DFT results

In the lab, ZnAs (Pbca) shows a band gap of 0.9 eV (diffuse reflectance). Within PBE0, ZnAs [Pbca] is found to have a calculated band-gap energy of 1.46 eV.
In experiments on GaInO3 (β-Ga2O3 type, C2/m), the band gap is 3.3 eV (approximate). hexagonal GaInO₃ [P6₃/mmc] was studied in SCAN, where its calculated band-gap energy equals 2.13 eV.
Experiment gives Mg2Ge (Fm-3m) a band gap of 0.54 eV (polycrystal). Within G0W0 from HSE06, antifluorite Mg2Ge [Fm-3m] (on the r2SCAN structure) is found to have a calculated band-gap energy of 0.82 eV.
In experiments on Mg3Sb2 (P-3m1), the band gap is 0.82 eV (0 K). Mg3Sb2 [P-3m1] (on the r2SCAN+rVV10 structure) was studied in CAM-B3LYP, where its calculated band-gap energy equals 2.86 eV.
In₂BP₃O₁₂ [P6₃/m] (on the r2SCAN structure) was studied in QSGW with the vertex, where its calculated band-gap energy equals 8.60 eV.
Measurements on HgCdSBr (orthorhombic) find a band gap of 2.41 eV. HgCdSBr [Cmmm] was studied in PBE, where its calculated band-gap energy equals 0.00 eV.
In experiments on CdF2 (Fm-3m), the band gap is 8.0 eV (cubic fluorite). Within HSE06, fluorite CdF2 [Fm-3m] is found to have a calculated band-gap energy of 5.14 eV.
Experimentally, Al2SrO4 (P21) has an optical gap of 6.5 eV (onset of fundamental absorption in VUV spectra). Al₂SrO₄ [P2₁] (on the r2SCAN structure) was studied in G0W0 from HSE06, where its calculated band-gap energy equals 7.79 eV.
Experimentally, Cu2Cs3I5 (Pnma) has a band gap of 3.8 eV (single crystal). Cu₂Cs₃I₅ [Pnma] was studied in PBE+D3, where its calculated band-gap energy equals 2.52 eV.
Nb₂Rb₃AsSe₁₁ [Cc] (on the r2SCAN+rVV10 structure) was studied in G0W0 from PBE, where its calculated band-gap energy equals 2.15 eV.
Within r²SCAN, AlCl₃ [C2/m] is found to have a calculated band-gap energy of 5.97 eV.
Measurements on CdCu2SiS4 (Pmn21) find a band gap of 2.45 eV (wurtz-stannite, 300 K, indirect). Within an optimally tuned hybrid with spin-orbit coupling, wurtzite-stannite CdCu₂SiS₄ (on the r2SCAN structure) is found to have a calculated band-gap energy of 2.61 eV.